Task: estimate the DFT-PBEsol result for Cu3NaO2 [R-3m] (remark: doubtful).
Answer: enthalpy of formation -0.59 eV per atom

Q: What does MACE-MPA-0 (machine-learned potential) give for Zr2FeBiTe2 [P-4m2]?
A: The enthalpy of formation is -0.44 eV per atom.

Task: estimate the MACE-MPA-0+D3(BJ) (machine-learned potential) result for Sn2SrCaO6 [P4/mmm].
Answer: enthalpy of formation -2.41 eV per atom

Q: What does rev-vdW-DF2 give for TiAl4C4 [P-3m1] (remark: doubtful: it includes the strain energy of another functional's geometry)?
A: The enthalpy of formation is -0.29 eV per atom.

Task: estimate the WC result for SnKSb [P63mc].
Answer: enthalpy of formation -0.33 eV per atom

Q: What does DFT-PBE give for B2 TiCu [Pm-3m] (remark: doubtful: it includes the strain energy of another functional's geometry)?
A: The enthalpy of formation is -0.05 eV per atom.
When TiCu (P4/nmm) is measured, the formation enthalpy is -19.2 kJ/mol (powder, high-temperature calorimetry).

Q: What does BLYP give for La2YAlO6 [P4/mmm] (remark: doubtful: it includes the strain energy of another functional's geometry)?
A: The enthalpy of formation is -3.27 eV per atom.

Q: What does DFT-PBEsol give for zinc-blende gallium bismuthide?
A: The enthalpy of formation is 0.05 eV per atom.

Q: What does PET-OMat-S+D3(BJ) (machine-learned potential) give for Mg4Te3S [Cm]?
A: The enthalpy of formation is -0.95 eV per atom.

Task: estimate the DFT (LDA) result for HgCdSeTe [Pmm2].
Answer: enthalpy of formation -0.29 eV per atom

Q: What does DFT (LDA) give for Hf3Ag2La2O10 [I4/mmm]?
A: The enthalpy of formation is -3.10 eV per atom.

Task: estimate the PBE+D3(BJ) result for SnWS4 [P-6m2].
Answer: enthalpy of formation -0.48 eV per atom